First-principles data

According to HSE06 hybrid DFT, TiTa2C3 (C2/m) has a DOS near EF (about ±0.4 eV) of 0.238 states/eV per atom.
At the r2SCAN meta-GGA level, InGa4Al2As7 (R3m) (cell parameters taken from InGa4Al2P7) shows an average nearest-neighbor distance ⟨dNN⟩ of 2.376 Å and a ⟨d⟩ from the As site to its 4 NNs of 2.394 Å.
According to DFT (PBEsol), InAl5P6 (P3m1) has a directional harmonic mean hole mass ⟨1/mh*⟩⁻¹ of 0.388 m_0, a Hill-averaged shear modulus GH of 41.36 GPa, a VRH Young's modulus of 106.4 GPa, a c11 of 143.2 GPa and a c12 of 58.56 GPa.
At the DFT (PBEsol) level, MgScNO (P4/mmm) (+2.4% uniaxial deformation along [001]) shows an energy difference ΔE with respect to the unstrained lattice of 5.006 meV per atom and a uniaxial stress (tension positive) of 6.385 GPa.
According to HSE12s, Mg2Y2ZnAu3 (I4mm) has a calculated band gap Eg of 0.0 eV.
At the DFT (PBEsol) level, TaW2B6 (R-3m) (-1% uniaxial deformation along [11-20]) shows a DOS near EF (about ±0.2 eV) of 0.303 states/eV per atom, an energy difference ΔE with respect to the unstrained lattice of 1.362 meV per atom and a uniaxial stress (tension positive) of -5.119 GPa.
According to DFT (PBEsol), Mn2FeHf3Sb6 (P-31m) has an average volume per atom of 21 Å3/atom.
At the GW (G₀W₀@r²SCAN) level, Ge2ClF5 (I4mm) shows a calculated band gap Eg of 5.5 eV.
At the r²SCAN+D3(BJ)-ATM+SOC level, WTiSi3C5 (P3m1) shows an average volume per atom of 11 Å3/atom.
At the HSE06 hybrid DFT level, β-cristobalite AlPO4 (F-43m) shows an average volume per atom of 17 Å3/atom. When AlPO4 (P3221) is measured, the volume is 12.88 Å³/atom (298 K, diffraction).
At the MACE-MPA-0 (machine-learned potential) level, ordered Zr0.5Ti0.5NiGe2 (P4mm) (at a pressure of 10 GPa) shows an average volume per atom of 15 Å3/atom.
According to vdW-DF-cx, RhSn2 (I4/mcm) (+2% isotropic strain within the (001) plane) has a min. optical phonon freq. at Γ (imag. as negative) of 80.73 1/cm.
According to HSE06 hybrid DFT, LiGaSSe (I212121) (-3% biaxial strain in the (010) plane) has a lattice strain perpendicular to the (010) planes of 2.849 %.
According to DFT-LDA, RbKNaF3 (Imm2) has an average volume per atom of 17 Å3/atom.
At the r2SCAN meta-GGA level, RuSn4P4 (P1) shows an average volume per atom of 22 Å3/atom.
According to DFT-LDA, TiTaW2Mo4 (P4/mmm) has a calculated band gap Eg of 0.0 eV.
At the r²SCAN+SOC level, PbFI (P4/nmm) shows a calculated band gap Eg of 2.0 eV.
According to DFT (PBEsol), FeSi-type ruthenium monosilicide (remark: without LO-TO splitting) has a highest-frequency Γ mode without LO–TO splitting of 446 1/cm.
According to MACE-MPA-0 (machine-learned potential), InCoCu2Sn8 (I4/mmm) (remark: without LO-TO splitting) has a highest-frequency Γ mode without LO–TO splitting of 138 1/cm.
According to DFT (PBEsol), RbAgGe2 (P4/mmm) (remark: doubtful) has a mean clamped-ion dielectric constant of 5.588 and a zero-frequency electronic refractive index (directional average) of 2.364.
According to PET-OMat-S (machine-learned potential), NaAlSiSe4 (I-4) (cell parameters taken from AgAlSiSe4) has a min. optical phonon freq. at Γ (imag. as negative) of 57.01 1/cm.
According to GW (G₀W₀@HSE06), K2NiF4-type barium orthostannate (-0.5% uniaxial deformation along [001]) has a calculated direct band gap of 5.502 eV.
At the DFT (PBEsol) level, Zr2PdAu (P4/mmm) shows a c13 of 146.1 GPa, a c33 of 220.9 GPa, a c44 of 75.76 GPa, a ħω_p (directional average) of 6.687 eV, an intraband plasma frequency ωp (E ∥ ab) of 6.811 eV and an intraband plasma energy for polarisation parallel to the c axis of 6.432 eV.
According to DFT (PBEsol), Ca2ZnSSe2 (Cmc21) (remark: without LO-TO splitting) has a highest-frequency Γ mode without LO–TO splitting of 332 1/cm.
According to GAM, antifluorite distrontium silicide (+1.6% equibiaxial strain in (001), other strain components zero) has an energy difference ΔE with respect to the unstrained lattice of 3.096 meV per atom and a mean in-plane stress σ∥ (positive = tensile) of 1.165 GPa.
At the DFT-LDA level, Ca4MgTe5 (Immm) (+1% isotropic strain within the (001) plane) shows a calculated direct band gap of 1.700 eV.
At the DFT (PBEsol) level, HfZnAl2 (I4/mmm) (cell parameters taken from TaZnAl2) shows a product of resistivity and electron mean free path in the ab plane of 9.604 10⁻¹⁶ Ω m² and a product of resistivity and electron mean free path along the c direction of 9.061 10⁻¹⁶ Ω m².
According to DFT-LDA, HfAg (P4/nmm) has an average volume per atom of 18 Å3/atom.
At the r2SCAN meta-GGA level, K3Ag2AuCl6 (C2/m) shows a ΔEf of -1.3 eV atom⁻¹.
According to rVV10, δ-gallium selenide (P63mc) (+2% uniaxial deformation along [11-20]) has a min. optical phonon freq. at Γ (imag. as negative) of 11.89 1/cm.
According to HSE06 hybrid DFT, Nb3WO8 (Pm-3m) (+0.8% uniaxial deformation along [111]) has a min. optical phonon freq. at Γ (imag. as negative) of -438.9 1/cm.
At the DFT (PBEsol) level, Ba3Ta2O8 (R-3m) shows a min. optical phonon freq. at Γ (imag. as negative) of -61.27 1/cm, a mean clamped-ion dielectric constant of 3.776, a zero-frequency electronic refractive index (directional average) of 1.943 and an optical anisotropy Δn (ne − no) of 0.035.